Calculated properties

At the SCAN+rVV10 level, PbZnSe2 [I-42d] shows a V/N of 26.2 Å^3/atom.
At the DFT (PBEsol) level, La4Ag3Zn [P4/mmm, No. 123] (P = 8 GPa) shows a V/N of 23.3 Å^3/atom.
At the r2SCAN+D3(BJ) level, AgAuGe2Se2S4 [Cm, No. 8] shows a V/N of 23.5 Å^3/atom.
At the DFT (r2SCAN) level, TaRhCo4 [F-43m, No. 216] (remark: doubtful) shows a V/N of 12.3 Å^3/atom.
At the DFT (LDA) level, CaPtPb2O6 [Cmmm, No. 65] ([100] axis strained uniaxially by +1.5%) shows a V/N of 14.1 Å^3/atom.
At the PET-OMAD-S (machine-learned potential) level, cubic Hf3N4 [I-43d] (-1.5% uniaxial strain along [110]) shows a V/N of 10.4 Å^3/atom. Measurements on unstrained Hf3N4 (I-43d) find a volume of 10.75 Å³/atom (diffraction).
According to hybrid DFT (HSE06), ordered ZrSiTe0.5Se0.5 [P4mm, No. 99] (+2% isotropic strain within the (110) plane) has a V/N of 21.0 Å^3/atom.
At the PET-OMat-S (machine-learned potential) level, Hf2ZrTa3Cu2 [I4mm] shows a V/N of 18.4 Å^3/atom.
At the DFT (PBEsol) level, TaV2Mn [Immm, No. 71] shows a V/N of 13.4 Å^3/atom.
At the DFT (PBEsol) level, KAgH3 [I4/mmm, No. 139] shows a V/N of 12.7 Å^3/atom.
At the DFT (PBEsol) level, PtSi [Cmcm] shows a V/N of 15.5 Å^3/atom. Experiment gives PtSi (Pnma) a volume of 14.79 Å³/atom (diffraction).
According to MACE-MPA-0 (machine-learned potential), Ba3Ca2Bi2O2 [P-4m2, No. 115] has a V/N of 31.7 Å^3/atom.
At the PBE0 level, KYRuH6 [F-43m, No. 216] shows a V/N of 10.7 Å^3/atom.
According to vdW-DF3-opt1, palmierite-type Ba3V2O8 (P = 4 GPa) has a V/N of 15.0 Å^3/atom. When Ba3V2O8 (R-3m) at ambient pressure is measured, the volume is 15.88 Å³/atom (diffraction).
According to hybrid DFT (HSE06), MgZr3 [P63/mmc, No. 194] has a V/N of 22.5 Å^3/atom.
At the EAM (force field) level, PdAg5 [Cmmm, No. 65] (+1.6% isotropic strain within the (100) plane) shows a V/N of 16.8 Å^3/atom.
According to EAM (force field), Co7Au [Fm-3m, No. 225] has a V/N of 11.9 Å^3/atom.
According to DFT (r2SCAN), Mn2CoAl [F-43m, No. 216] (remark: doubtful: the run may have ended in a false, metastable or unconverged electronic or spin state) has a V/N of 12.9 Å^3/atom.
According to PET-OMat-S (machine-learned potential), Hf2Ge [I4/mcm, No. 140] has a V/N of 19.4 Å^3/atom.
According to mBEEF, InBN2 [P-4m2, No. 115] ([001] axis strained uniaxially by +1.5%) has a V/N of 10.0 Å^3/atom.
At the HSE06+D3(BJ) level, HfSnPt2Se8 [P2/m, No. 10] ([100] axis strained uniaxially by +1.2%) shows a V/N of 22.2 Å^3/atom.
At the optB88-vdW level, PdAlTe4 [C2/m, No. 12] shows a V/N of 26.5 Å^3/atom.
According to DFT (r2SCAN), Cd3Hg2Se5 [R3m] (+1% biaxial strain in the (10-10) plane) has a V/N of 29.4 Å^3/atom.
At the PET-MAD-S 1.6 (machine-learned potential) level, Ta2W2Cu [C2/m, No. 12] shows a V/N of 16.1 Å^3/atom.